1. tetragonal Ni-Ga-Al compound Ni2GaAl in P4/mmm, tetragonal: GGA-PBEsol C13 158.2 GPa, C33 207.6 GPa, C44 113.5 GPa, VRH Poisson's ratio 0.338, longitudinal wave speed c_L in a polycrystal 5.875 km/s, isotropic aggregate V_S 2.906 km/s
2. TlSe-type TlInTe2: GGA-PBEsol (remark: without LO-TO splitting) maximum zone-center phonon frequency (no LO-TO splitting) 182 cm^-1
3. trigonal KLiCdO2 (potassium lithium cadmium oxide) in P3m1, trigonal: vdW-DF-cx cell volume per atom 15 Å3/atom
4. hexagonal SnO2 (tin oxide) in P6322, hexagonal: r2SCAN+D3(BJ) cell volume per atom 24 Å3/atom; vs measured: SnO2 (P42/mnm): volume = 11.92 Å³/atom (diffraction)
5. InGaAl2N4 in P-42m, at 10 GPa: PET-OMat-S (machine-learned potential) cell volume per atom 12 Å3/atom
6. orthorhombic V-W-Ir-Cu compound VWIrCu in Pmmm, orthorhombic: PET-OMat-S (machine-learned potential) cell volume per atom 14 Å3/atom
7. orthorhombic Ru-Rh-Al compound Ru3RhAl4 in Pmmm, orthorhombic: GGA-PBEsol density of states within about 0.2 eV of the Fermi energy 0.659 states/eV per atom, Hill shear modulus 115.5 GPa, Young's modulus (Voigt–Reuss–Hill average) 294.6 GPa, VRH Poisson's ratio 0.275, longitudinal wave speed c_L in a polycrystal 6.775 km/s, isotropic aggregate V_S 3.773 km/s
8. tetragonal MgCdSe2 (magnesium cadmium selenide) in P-4m2, tetragonal: GGA-PBEsol cell volume per atom 27 Å3/atom
9. trigonal Mg-Y-Lu-In compound Mg2Y2LuIn in P-3m1, trigonal, +0.75% biaxial strain parallel to (0001): PET-OMAD-S (machine-learned potential) cell volume per atom 26 Å3/atom
10. triclinic In5SnSb3Te in P1, triclinic, -3.6% [010] uniaxial strain: GAM (remark: without LO-TO splitting) maximum zone-center phonon frequency (no LO-TO splitting) 168 cm^-1
11. monoclinic Mg4Ga2AsPN8 in Pm, monoclinic: LDA Mg2GaPN4–Mg2GaAsN4 mixing energy (Pmn21 endmembers as reference) 4.896 meV/atom
12. tetragonal Hg-Hf-Ti compound HgHf2Ti in P4/mmm, tetragonal: GGA-PBEsol cell volume per atom 20 Å3/atom